At the HSE06@PBE level, Rb$_{2}$Li$_{2}$TeSe$_{3}$ [P3m1] (pressurized to 0.5 GPa) shows a calculated direct band gap of 1.431 eV. According to DFT (PBEsol), Mg5Zn2O7 [C2/m] (+4.5% uniaxial strain along [010]) has an electron effective mass m* of 0.30 m₀. According to PW91, WAlN$_{2}$ [P3m1] (biaxial ε$_{∥}$ = +1.2%, (0001) plane) has a calculated energy gap of 0.00 eV. According to PET-MAD-S 1.6 (machine-learned potential), NiZnSn$_{8}$ [C222] (biaxial ε$_{∥}$ = +0.75%, (100) plane) has a mean atomic volume of 24.3 Å^3/atom. At the r2SCAN meta-GGA level, ordered CdTe$_{0.75}$S$_{0.25}$ [Cm] shows a ΔH$_{f}$ of -0.59 eV atom⁻¹. As measured, unstrained InN (P63mc) has a volume of 15.39 Å³/atom (diffraction). At the SevenNet-l3i5 (machine-learned potential) level, indium(III) nitride (biaxial ε$_{∥}$ = +1%, (0001) plane) shows a mean atomic volume of 16.3 Å^3/atom. At the vdW-DF2 level, ordered Sn$_{0.5}$Ge$_{0.5}$Te [P4/mmm] (biaxial ε$_{∥}$ = +1%, (001) plane) shows a mean atomic volume of 35.5 Å^3/atom. According to r2SCAN meta-GGA, YHfFe4 [F-43m] has a magnetic moment of 1.14 μ_B/atom. At the HSE06@PBE level, ordered In₀.₂₅Ga₀.₂₅Al₀.₅N [Pm, No. 6] (+2% biaxial strain in the (001) plane, other dimensions held) shows a calculated energy gap of 2.53 eV. According to DFT (PBEsol), Mg$_{2}$LaNi$_{9}$ [R$\bar{3}$m] (biaxial ε$_{∥}$ = +0.5%, (0001) plane) has a mean atomic volume of 13.3 Å^3/atom. At the HSEsol level, a nanosheet of SnPtTe$_{4}$ shows a CBM depth below vacuum of 4.96 eV. At the HSE06@PBE level, MoSeS [P-6m2] (+1.5% biaxial strain in the (0001) plane) shows a calculated direct band gap of 1.851 eV. According to PET-MAD-S 1.6 (machine-learned potential), ordered W$_{0.25}$Mo$_{0.75}$N [P$\bar{6}$m2] has a c$_{44}$ of 174.7 GPa. At the DFT (PBE) level, Ta2VC3 [P-3m1] (-2.4% uniaxial strain along [0001]) shows an average lateral strain of 0.672 %. According to SevenNet-l3i5 (machine-learned potential), Au$_{3}$NbSe$_{3}$S [R3m] (remark: without LO-TO splitting) has an ω$_{max}$(Γ) of 348 cm^-1. According to PBE+D3(BJ), Bi$_{2}$AsSe$_{3}$ [P3m1] (with the lattice vectors of Bi$_{2}$SbSe$_{3}$) has a calculated energy gap of 0.00 eV. According to LAK, Pb$_{3}$SnTi$_{2}$O$_{9}$ [Cm] has a hole effective mass (harmonic mean over directions) of 0.664 m₀. When ZnO (hexagonal, P63mc) is measured, the bulk modulus is 143.5 GPa (single crystal, 293 K, Reuss value from single-crystal elastic constants). According to PBE+D3(BJ), zinc(II) oxide [F$\bar{4}$3m] has an incompressibility of 136 GPa. Experimentally, Te (P3121) has a highest zone-centre phonon of 142 cm⁻¹ (Raman). According to r2SCAN meta-GGA, tellurium [P3$_{1}$21] (remark: without LO-TO splitting) has an ω$_{max}$(Γ) of 141 cm^-1. Experiment gives BaTiO3 (P4mm) a band gap of 3.3 eV (tetragonal). According to GLLB-SC, tetragonal barium titanium oxide [P4mm] has a calculated energy gap of 3.87 eV. According to DFT-LDA, ordered Sr$_{0.5}$Ca$_{0.5}$F$_{2}$ [P4/mmm] has a mean atomic volume of 13.9 Å^3/atom. At the DFT (PBE) level, Cd$_{6}$Se$_{5}$Te [P3m1] shows a mean atomic volume of 30.8 Å^3/atom. In experiments on unstrained GeO2 (hexagonal, quartz type, P3121), the band gap is 6.6 eV. At the HSE06@PBE level, α-quartz germanium oxide [P3$_{2}$21] (+0.75% [1$\bar{1}$00] uniaxial strain) shows a calculated energy gap of 5.28 eV. According to PBE+U, BaAl2ZrO6 [R32] has a mean atomic volume of 11.1 Å^3/atom.